DFT results

| formula | symmetry | case | method | remark | result | measured |
|---|---|---|---|---|---|---|
| cubic strontium titanate | Pm-3m, No. 221 | - | B3LYP | - | theoretical minimum direct band gap 3.96 eV | smallest direct gap 3.75 eV (cubic perovskite, Γ-Γ) |
| ErAu2 | I4/mmm | - | DFT-PBEsol | - | length of lattice vector c 8.867 Å | a = 3.665, c = 8.932 Å (CaC2 type) |
| monoclinic BiTl2P2S7 | C2/c, No. 15 | - | revTPSS | - | heat of formation -0.40 eV per atom | - |
| CrB-type yttrium monosilicide | - | - | rev-vdW-DF2 | - | a 4.261 Å; lattice parameter b 10.517 Å; length of lattice vector c 3.827 Å | a = 4.25 Å (on the paper's own axes) |
| cubic ZnLi2Ge | F-43m, No. 216 | on the r2SCAN structure | LC-ωPBE | - | theoretical bandgap 3.92 eV | - |
| dwornikite (NiSO4·H2O) | - | - | BLYP | - | single-crystal elastic constant C33 83.1 GPa; single-crystal elastic constant C44 30.6 GPa; single-crystal elastic constant C66 33.6 GPa | - |
| antifluorite Rb2S | Fm-3m | - | vdW-DF2 | - | theoretical minimum direct band gap 1.85 eV | - |
| Au2HfAl | Fm-3m | - | r²SCAN+D3 | - | average volume per atom 17.5 A^3/atom | - |
| ZnWO4 | P2/c | - | DFT-PBE | the highest polar mode's | TO phonon frequency at Γ 823 cm^-1 | - |
| orthoferrite SmFeO3 | Pnma, No. 62 | - | revPBE | - | heat of formation -2.23 eV per atom | formation enthalpy -1367 kJ/mol (compiled experimental thermochemistry) |
| tetragonal thallium monoselenide | - | - | HSE06, corrected for spin-orbit coupling | - | theoretical minimum direct band gap 1.06 eV | smallest direct gap 0.99 eV (in the basal plane, polarised optical measurement) |
| orthorhombic Fe7C3 | Pnma, No. 62 | - | DFT (LDA) | - | heat of formation 0.01 eV per atom | - |
| spinel manganese ferrite | Fd-3m, No. 227 | - | r²SCAN0 | - | theoretical bandgap 3.00 eV | MnFe2O4 (Fd-3m): band gap 1.5 eV (nanostructure, 6 nm, diffuse reflectance) |
| MoI2 | Cmce | - | DFT-PBEsol | - | a 16.231 Å; lattice parameter b 12.544 Å; length of lattice vector c 12.531 Å | a = 15.803, b = 12.562, c = 12.562 Å (diffraction, on the paper's own axes) |
| tetragonal cerium dicarbide | I4/mmm, No. 139 | - | r²SCAN+D3 | in its own antiferromagnetic order | magnetic moment 0.00 μB/atom | - |
| siderite (FeCO3) | R-3c | - | hybrid DFT (HSE06) | - | heat of formation -1.56 eV per atom | formation enthalpy -737 kJ/mol (siderite, 298 K) |
| half-Heusler SnPtTi | F-43m, No. 216 | - | B3LYP | - | theoretical minimum direct band gap 2.50 eV | - |
| Ba2V2Te2O11 | P21/m | on the r2SCAN structure | an optimally tuned hybrid with spin-orbit coupling | - | theoretical bandgap 5.44 eV | - |
| hcp Hf | P63/mmc | - | BLYP | - | bulk modulus B0 102 GPa | bulk modulus 109 GPa (hcp, polycrystal, 298 K) |
| Cr3Si-type triniobium aluminide | - | - | RPBE | - | a 5.227 Å | a = 5.187 Å (Cr3Si type) |
| orthorhombic cesium lead bromide | - | - | r²SCANh | - | bulk modulus B0 19 GPa | bulk modulus 17.5 GPa (orthorhombic perovskite, 300 K, high-pressure synchrotron powder XRD) |
| tetragonal SnCdTl2Se4 | I-42m, No. 121 | on the r2SCAN+rVV10 structure | QSGW with the vertex | - | theoretical bandgap 1.69 eV | band gap 1.39 eV (optical) |
| A15 PbNb3 | - | - | DFT (r2SCAN) | - | a 5.352 Å | a = 5.333 Å (diffraction) |
| calciotantite (Ta4CaO11) | - | - | PBE+D3 | of the electrons alone, at long wavelengths | refractive index (RI) 2.27; birefringence 0.0661 | - |
| orthorhombic magnesium ferrite (MgFe2O4) | Imma, No. 74 | on the r2SCAN structure | hybrid DFT (HSE06) | on the structure from r²SCAN, of the electrons alone, at long wavelengths | refractive index (RI) 2.17; birefringence 0.0732 | MgFe2O4 (spinel, Fd-3m): refractive index 2.34 (at 589 nm) |
| smithsonite (ZnCO3) | R-3c | - | BLYP | - | average volume per atom 10.1 A^3/atom | volume 9.39 Å³/atom (diffraction) |
| L21 AlVMn2 | - | - | r²SCAN+D4 | - | heat of formation -0.36 eV per atom | - |
| NaCl-type ytterbium monosulfide | - | - | hybrid DFT (HSE06) | - | average volume per atom 23.2 A^3/atom | volume 22.87 Å³/atom (diffraction) |
| orthorhombic tetrapotassium hexaniobate (K4Nb6O17) | Pna21, No. 33 | - | PBE+D3 | - | ω_max(Γ) with LO-TO splitting 917 cm^-1 | - |
| CoSb3 | Im-3 | - | revPBE+D3 | - | single-crystal elastic constant C33 210 GPa; single-crystal elastic constant C44 53.7 GPa; single-crystal elastic constant C66 53.7 GPa | - |
| wurtzite zinc sulfide | - | - | RPBE | - | εs 9.5 | ZnS (β, F-43m): static permittivity 8.3 |
| tetragonal Th3Si2 | P4/mbm, No. 127 | - | AM05 | - | magnetic moment 0.00 μB/atom | - |